DFT results

According to HSE06, InCuBa2O3S (P4/nmm) (shear strain of +4.5% between the [110] and [001] directions) (remark: doubtful: the cells may differ in a second way, such as a distortion that only some of them made, so their differences needn't come from the stated change) has a calculated smallest direct gap of 1.700 eV.
According to r²SCAN, CuPtK5O2 (P4/mmm) (remark: doubtful: the gap is so narrow that the bands may be crossed or inverted) has a calculated smallest direct gap of 0.194 eV.
At the non-SCC DFTB+LJ (tight binding) level, C6H6 (Pbca) (+2.25% biaxial strain in the (010) plane, other dimensions held) shows a calculated smallest direct gap of 5.472 eV. When unstrained C6H6 (Pbca) is measured, the band gap is 8.0 eV (upper end of the quoted range of measured gaps).
According to HSE06, LiAlSe2 (I-42d) (on the lattice of LiGaSe2) has a calculated smallest direct gap of 4.003 eV. When unstrained LiAlSe2 (Pna21) is measured, the band gap is 3.6 eV (powder, optical band gap).
According to HSE06, Al4Ga2P5As (P3m1) (-4.5% (0001) biaxial strain, out-of-plane dimension fixed) has a calculated smallest direct gap of 2.842 eV, a median energy of the optical transitions of 5.961 eV, an energy relative to the unstrained cell of 64.61 meV/atom and a mean in-plane stress, positive in tension of -11.88 GPa.
At the HSEsol level, C3H3BrN2S3 (P2_1/m) shows a calculated smallest direct gap of 2.349 eV.
According to rSCAN, RbB3S5 (P1) has a calculated smallest direct gap of 2.897 eV.
At the HSE06 level, MgAlNO (Pmc21) shows a calculated smallest direct gap of 4.653 eV and a hole mass (harmonic mean over directions) of 1.388 m_e.
At the LDA level, Na2LiWO3H3 (R3) shows a calculated smallest direct gap of 3.298 eV.
According to r²SCAN, PbTe2 (Pa-3) has a calculated smallest direct gap of 0.802 eV.
At the PBE0 level, CdTe (P6_422) shows a calculated smallest direct gap of 1.566 eV. When CdTe (F-43m) is measured, the band gap is 1.45 eV (298 K).
At the sX-LDA level, VLi3O4 (P2/c) ([010] axis strained by -3%, remaining dimensions unchanged) shows a calculated smallest direct gap of 3.942 eV. In experiments on unstrained VLi3O4 (Pmn21), the optical gap is 3.87 eV (single crystal, UV-visible transmission edge).